Task: estimate the PET-OMat-S (machine-learned potential) result for Al<sub>4</sub>As<sub>3</sub>InN<sub>2</sub> (space group R3m, no. 160).
Answer: energy of formation -0.36 eV per atom

Q: What does PBEsol give for Sr2Ca2Ru4SiGe3 (space group I4mm) (+2.4% biaxial strain in the (001) plane, other dimensions held) (remark: without LO-TO splitting)?
A: The top optical phonon is 349 cm⁻¹.

Q: What does PBEsol give for Br<sub>3</sub>Cl<sub>3</sub>GeRbSc (space group P1, no. 1)?
A: The transverse speed of sound in a polycrystal is 1.231 km/s and the elastic Debye temperature is 128.6 K.

Q: What does MACE-MPA-0 (machine-learned potential) give for Mg2Sc3Cu (space group P4/mmm)?
A: The shear modulus (Hill average) is 25.50 GPa, the Young's modulus (Hill average) is 66.01 GPa, the elastic constant C11 is 93.92 GPa, the elastic constant C12 is 27.71 GPa, the elastic constant C13 is 48.24 GPa and the elastic constant C33 is 54.48 GPa.

Q: What does r²SCAN give for the Nb-Zn-Mg compound NbZn<sub>2</sub>Mg (space group P4/mmm, no. 123)?
A: The resistivity from phonons at 300 K (in the basal plane) is 17.70 μΩ cm, the resistivity from phonons at 300 K (along c) is 11.88 μΩ cm, the electron-phonon coupling constant λ is 0.201 and the electrons' mean free path at 300 K is 10.77 nm.

Task: estimate the PBEsol result for MgCuInTeS2 (space group Cm).
Answer: density of states within about 0.4 eV of the Fermi level 0.071 states/eV per atom, shear modulus (Hill average) 19.66 GPa, Young's modulus (Hill average) 53.09 GPa, highest zone-centre vibration of the computed cell 333.9 cm⁻¹, energy of mixing from MgCuInTe3 and MgCuInS3 in the Cm structure 15.88 meV/atom and Poisson's ratio (Hill average) 0.350

Task: estimate the HSE06 result for the Ta-Ag-Pt compound Ta<sub>2</sub>AgPt<sub>5</sub> (space group P4/mmm, no. 123).
Answer: density of states within about 0.2 eV of the Fermi level 0.235 states/eV per atom

Task: estimate the HSE06 result for the Ni-Li compound NiLi<sub>3</sub> (space group P4/mmm, no. 123) (on the lattice of NiAu3).
Answer: density of states within about 0.2 eV of the Fermi level 0.343 states/eV per atom and mean Fermi velocity 7.500 10⁵ m/s

Experimentally, unstrained GeNi (Pnma) has a volume of 13.40 Å³/atom (diffraction).
Task: estimate the WC result for MnP-type GeNi (-2% biaxial strain in the (001) plane).
Answer: volume 13.0 Å³ per atom

Q: What does HSE06 give for Al<sub>2</sub>Bi<sub>3</sub>GaH<sub>3</sub>Rb<sub>3</sub> (space group R3, no. 146) (+1% uniaxial strain along [1-100]) (remark: doubtful: two programs disagree under PBEsol)?
A: The shortest distance from H to its first shell of neighbours is 1.642 Å and the longest distance from H to its first shell of neighbours is 1.654 Å.

Task: estimate the SevenNet-l3i5 (machine-learned potential) result for Rb<sub>2</sub>LiYCl<sub>6</sub> (rubidium lithium yttrium chloride) (space group Fm-3m, no. 225).
Answer: volume 28.8 Å³ per atom

Q: What does PBEsol give for YScO<sub>4</sub> (yttrium scandium oxide) (space group Cm, no. 8) (-1% biaxial strain in the (010) plane)?
A: The lowest optical phonon at the zone centre (negative if imaginary) is 166.2 cm⁻¹, the mean electronic relative permittivity is 4.600 and the long-wavelength refractive index (mean over directions) is 2.145.

Task: estimate the PBEsol result for TaW2Mo (space group C2/m).
Answer: Poisson's ratio (Hill average) 0.304, longitudinal speed of sound in a polycrystal 5.222 km/s, transverse speed of sound in a polycrystal 2.773 km/s and elastic Debye temperature 366.3 K

Measurements on WSe2 (P63/mmc) find a volume of 20.26 Å³/atom (diffraction).
Q: What does r²SCAN give for WSe<sub>2</sub> (tungsten selenide) (space group P4<sub>2</sub>/mnm, no. 136)?
A: The volume is 21.4 Å³ per atom.

Task: estimate the BEEF-vdW result for Pd<sub>3</sub>Nb<sub>2</sub>O<sub>8</sub> (palladium niobium oxide) (space group P-1, no. 2).
Answer: computed smallest direct gap 0.575 eV

Task: estimate the HSE06 result for BaMgAu<sub>2</sub>Si<sub>2</sub> (barium magnesium gold silicide) (space group P-3m1, no. 164).
Answer: density of states within about 0.2 eV of the Fermi level 0.372 states/eV per atom

Q: What does HSE06 give for MgBe<sub>2</sub>Zn<sub>2</sub>Te<sub>5</sub> (magnesium beryllium zinc telluride) (space group R3m, no. 160)?
A: The computed smallest direct gap is 2.803 eV.

Q: What does r²SCANh give for Al<sub>3</sub>PSb<sub>2</sub> (space group I-4m2, no. 119) (+0.5% biaxial strain in the (110) plane)?
A: The computed band gap is 1.60 eV.

Q: What does GFN1-xTB (tight binding) give for CuAu-ordered AlAs<sub>2</sub>Ga (space group P-4m2, no. 115) (-0.75% biaxial strain in the (100) plane)?
A: The volume is 22.6 Å³ per atom.

Task: estimate the r²SCAN result for CoCuAl2 (space group Imm2) (remark: without LO-TO splitting).
Answer: top optical phonon 406 cm⁻¹

Task: estimate the MACE-MPA-0 (machine-learned potential) result for Mg4Al3GaAs4O4 (space group P1).
Answer: volume 17.2 Å³ per atom

Q: What does HISS+SOC give for Mg<sub>4</sub>PbSeTe<sub>4</sub> (space group I4/mmm, no. 139) (at 2 GPa)?
A: The computed smallest direct gap is 1.099 eV.

Q: What does r²SCAN give for In3SbS2 (space group Immm) (at 0.5 GPa)?
A: The density of states within about 0.2 eV of the Fermi level is 0.239 states/eV per atom.

Q: What does PBEsol+DMFT give for ZrVB<sub>4</sub> (zirconium vanadium boride) (space group P6/mmm, no. 191)?
A: The largest lasting moment of a d shell in the paramagnet is 0.152 μB, the largest instantaneous moment of a d shell is 1.779 μB and the mass enhancement of the quasiparticles is 1.154.

Task: estimate the RPA@r²SCAN result for BBeSi (space group F-43m, no. 216).
Answer: energy of formation 0.42 eV per atom

Task: estimate the r²SCAN result for NbAuAl (space group P-6m2).
Answer: density 10.40 g/cm³, mean distance to the nearest neighbour 2.672 Å, lattice constant a 4.386 Å, lattice constant c 3.037 Å and shortest distance from Au to another atom 2.532 Å

Task: estimate the HSE12 result for the V-Ni compound V<sub>5</sub>Ni (space group P-1, no. 2).
Answer: density of states within about 0.4 eV of the Fermi level 0.584 states/eV per atom

Task: estimate the r²SCAN result for PdCu<sub>4</sub>Sb (palladium copper antimonide) (space group F-43m, no. 216) (at 8 GPa).
Answer: volume 13.1 Å³ per atom

Task: estimate the HSE06 result for the La-In-Ga compound La<sub>3</sub>In<sub>2</sub>Ga (space group P-3m1, no. 164).
Answer: volume 29.6 Å³ per atom

Task: estimate the r²SCAN result for BaRh<sub>3</sub>Ge<sub>2</sub> (barium rhodium germanide) (space group P6/mmm, no. 191).
Answer: volume 18.3 Å³ per atom

Task: estimate the r²SCAN result for NaCa2AlS4 (space group I-42m).
Answer: mean electron mass 0.33 electron masses

Task: estimate the LDA result for Ca<sub>2</sub>GeHg<sub>2</sub>Si (space group P-6m2, no. 187).
Answer: energy of formation -0.53 eV per atom